At the PBE level, Co9Pt2Pd (space group P4/mmm) shows a magnetic moment per atom of 1.37 μB per atom.
At the LDA level, ScGe$_2$GaTe$_5$ (space group P3m1) (biaxially strained by +2% in the (0001) plane, cell otherwise fixed) shows a density of states within about 0.2 eV of the Fermi energy of 0.441 states/eV per atom.
According to LDA, Mo3InSe3 (space group P63/m) (-3% uniaxial strain along [11-20]) has an average volume per atom of 20.3 Å^3/atom.
According to PBEsol, K4GaTaCl12 (space group R-3m) has a crystallographic density D$_x$ of 2.849 g/cc, an average nearest-neighbor distance of 2.531 Å, a unit cell dimension a of 6.942 Å, a unit cell dimension c of 34.88 Å and a mean bond length between the Ga site and its 6 nearest neighbours of 2.379 Å.
According to rev-vdW-DF2, ZnPbS$_2$ (space group R3m) has an E$_f$ of -0.59 eV/atom.
At the rev-vdW-DF2 level, BiGe$_2$SbTe$_5$ (space group P3m1) shows an E$_f$ of -0.14 eV/atom.
At the RPBE level, Ru$_3$VZr$_2$Si$_3$ (space group Amm2) (shear strain of +1.8% between the [100] and [010] directions) shows a density of states within about 0.2 eV of the Fermi energy of 0.616 states/eV per atom, a spin polarization P close to the Fermi level of 24.51 % and a maximum local spin moment of 1.091 Bohr magnetons.
According to LDA, Li$_3$As (space group P6/mmm) has an average volume per atom of 20.3 Å^3/atom. In experiments on Li3As (P63/mmc), the volume is 16.27 Å³/atom (diffraction).
At the PBE level, stannite-type SnMnCu$_2$S$_4$ (biaxially strained by +1.5% in the (100) plane, cell otherwise fixed) shows a maximum local spin moment of 4.155 Bohr magnetons, an elastic strain energy of 3.509 meV/atom and an avg. in-plane stress (+ = tension) of 1.947 GPa. Measurements on unstrained SnMnCu2S4 (I-42m) find an ordered moment of 4.28 μB (single crystal, for Mn, 2 K, single-crystal neutron diffraction).
At the PBEsol level, NaLiCu2S2 (space group Immm) (remark: without LO-TO splitting) shows an ω$_{max}$(Γ) of 427 cm-1.
At the r2SCAN level, ordered Hg$_{0.5}$Zn$_{0.5}$S (space group P6$_3$mc) ([11$\bar{2}$0] axis strained uniaxially by +2.4%) shows an average volume per atom of 22.8 Å^3/atom.
At the PBE+D3(BJ) level, SnSSe (space group P$\bar{6}$m2) shows an average volume per atom of 22.9 Å^3/atom.
According to RPBE+D3, ordered K$_{0.5}$Na$_{0.5}$H (space group P4/mmm) (shear strain of +1.5% between the [110] and [001] directions) has a lowest zone-centre optic mode frequency (negative when imaginary) of -134.3 cm-1.
At the PET-OMAD-S (machine-learned potential) level, InBN$_2$ (space group R3m) (P = 2.5 GPa) shows an average volume per atom of 10.3 Å^3/atom.
At the HSE06@PBE level, stishovite (SiO$_2$) ([100] axis strained uniaxially by +1.5%) shows a calculated E$_g$ of 7.45 eV. Measurements on unstrained SiO2 (P42/mnm) find an optical gap of 8.75 eV (single crystal, 290 K, optical absorption threshold).
At the vdW-DF2 level, InF$_3$ (space group Pm$\bar{3}$m) (remark: without LO-TO splitting) shows an ω$_{max}$(Γ) of 471 cm-1.
According to PET-MAD-S 1.6+D3(BJ) (machine-learned potential), Ti$_2$PbSrO$_6$ (space group P4/mmm) (ordering with P4/mmm symmetry, 33% of pairs unlike) (remark: doubtful: the cell's symmetry or starting geometry may have kept it from a lower structure) has an average volume per atom of 11.9 Å^3/atom.
According to PET-OMat-S (machine-learned potential), GeO$_2$ (space group Pa$\bar{3}$) has a lowest zone-centre optic mode frequency (negative when imaginary) of 175.8 cm-1.
At the PBEsol level, ordered Mg$_{0.5}$Cd$_{0.5}$Se (space group I$\bar{4}$2d) shows a Hill shear modulus of 15.02 GPa, an E$_{VRH}$ of 40.95 GPa, a single-crystal elastic constant C11 of 60.71 GPa, a single-crystal elastic constant C12 of 43.96 GPa and a single-crystal elastic constant C13 of 44.20 GPa.
At the WC level, ordered Cd$_{0.25}$Mg$_{0.75}$S (space group P3m1) shows an E$_f$ of -1.24 eV/atom.
At the PBE+D3(BJ) level, HgCd$_2$MgTe$_4$ (space group Pm) shows an electron band mass of 0.08 m_0.
According to PBE+U, Fe$_{12}$GdC$_6$ (space group R$\bar{3}$m) has an E$_f$ of 0.01 eV/atom.
According to RPBE, PbF2 (space group Fm-3m) (remark: without LO-TO splitting) has an ω$_{max}$(Γ) of 228 cm-1. In experiments on it, the highest zone-centre phonon is 257 cm⁻¹ (300 K, Raman scattering).
At the PET-OMat-S (machine-learned potential) level, Ga$_3$LuTe$_4$ (space group I422) shows a lowest zone-centre optic mode frequency (negative when imaginary) of -70.81 cm-1.
According to r²SCAN+D3(BJ), W3ReS4Te4 (space group Pm) has a crystallographic density D$_x$ of 8.573 g/cc, an average nearest-neighbor distance of 2.535 Å, a unit cell dimension a of 5.885 Å, a lattice parameter b of 3.341 Å, a unit cell dimension c of 13.56 Å and a β angle of the conventional unit cell of 90.73 deg.
According to PBEsol, BaSrTi2O6 (space group I4mm) (+1.8% shear strain between [100] and [001]) (remark: doubtful: the cells may differ in a second way, such as a distortion that only some of them made, so their differences needn't come from the stated change) has a directional harmonic mean hole mass ⟨1/m$_h$*⟩⁻¹ of 1.182 m_0, an elastic strain energy of 1.029 meV/atom and a τ$_{shear}$ of 1.815 GPa.
According to PBE, InScCs$_2$F$_6$ (space group Fm$\bar{3}$m) has a crystallographic density D$_x$ of 4.231 g/cc, an average nearest-neighbor distance of 2.370 Å, a unit cell dimension a of 9.462 Å and a first-shell ⟨d⟩ at the F site of 2.041 Å.
At the GFN1-xTB (tight binding) level, ordered Sn$_{0.5}$Ge$_{0.5}$ (space group P6$_3$mc) ([11$\bar{2}$0] axis strained uniaxially by -0.8%) shows an elastic strain energy of 0.387 meV/atom and an applied uniaxial stress (σ > 0 for tension) of -0.544 GPa.
At the revPBE+D3 level, AgMgP (space group Pnma) (+3% (001) biaxial strain) shows an elastic strain energy of 11.23 meV/atom and an avg. in-plane stress (+ = tension) of 3.331 GPa.
According to PBE, ordered Ge$_{0.25}$Si$_{0.75}$ (space group R3m) (+1.5% (0001) biaxial strain) has an elastic strain energy of 5.683 meV/atom and an avg. in-plane stress (+ = tension) of 2.795 GPa.
At the HSE06@PBE level, a two-dimensional (2D) nanosheet of PtZrSe$_2$Te$_2$ (remark: doubtful) shows an IP of 5.04 eV.
At the PBE+D3(BJ) level, TiHf$_2$S$_6$ (space group P$\bar{3}$m1) (+1.6% (0001) biaxial strain) (remark: doubtful: the gap is so narrow that the bands may be inverted) shows a directional harmonic mean hole mass ⟨1/m$_h$*⟩⁻¹ of 0.605 m_0.